Simulation summary

Task: estimate the PBE result for Co1 Fe1 Ge1 Si1 in #4.
Answer: average distance from the Co site to its 13 nearest neighbors 2.603 Å

Q: What does PBEsol give for SC16 GaAs (at 1 GPa)?
A: The lattice parameter along the a axis is 6.896 Å, the density is 5.859 g cm⁻³, the nearest-neighbor distance averaged over all atoms is 2.422 Å, the shortest As–neighbor distance in the first coordination shell is 2.422 Å, the distance from arsenic to the furthest atom in its first coordination sphere is 2.485 Å and the relative volume variation is -1.425 %.
As measured, GaAs (F-43m) at ambient pressure has a density of 5.32 g/cm³ (semi-insulating).

Task: estimate the PBE result for P1 Pb1 S1 Y1 in #123 (+2.4% biaxial strain in the (001) plane).
Answer: lowest q = 0 optical phonon frequency ν_opt (minus sign if imaginary) 54.28 cm-1

Task: estimate the AM05 result for K in #229.
Answer: V/N 63.8 A^3/atom
As measured, it has a volume of 72.23 Å³/atom (78 K, diffraction).